{"compound": "Zr2PS2", "space_group": "R-3m", "system": "(0001) surface", "method": "r2SCAN+rVV10", "surface energy [J/m²]": 0.17}
{"compound": "Nd3B2N4", "space_group": "Immm, #71", "method": "GGA-PBEsol", "volume [Å³ per atom]": 13.1}
{"compound": "Ga4Nb2Dy", "space_group": "I4/mmm, #139", "method": "r2SCAN meta-GGA", "remark": "4f moments left out", "net moment [μB per atom]": 0.00}
{"compound": "SnZrO4", "space_group": "Cmmm, #65", "method": "r2SCAN+rVV10", "density [g/cm³]": 6.09, "energy above competing phases [meV/atom]": 47, "cohesive energy [eV/atom]": 6.27}
{"compound": "Ta2V3Os", "space_group": "P63/mmc", "method": "r2SCAN meta-GGA", "volume [Å³ per atom]": 15.1}
{"compound": "Hf3Lu4O12", "space_group": "P-1, #2", "system": "(112) face", "method": "band alignment in G0W0 (on r2SCAN's bands)", "ionisation energy by G0W0 at the most stable face [eV]": 8.05, "electron affinity by G0W0 at the most stable face [eV]": 1.31}
{"compound": "β-FeSi2", "system": "start: r²SCAN", "experimental value": "smallest direct gap = 0.89 eV (beta-FeSi2, single crystal, 80 K, photoconductivity)", "method": "G0W0@r2SCAN", "least direct gap by G0W0 from r2SCAN [eV]": 1.20, "excess of the least direct gap over the band gap by G0W0 from r2SCAN [eV]": 0.01}
{"compound": "Al2CoMn", "space_group": "I4/mmm, #139", "system": "(112) face, slab: large", "method": "r2SCAN meta-GGA", "adsorption energy of Cl by r2SCAN [eV]": -1.235}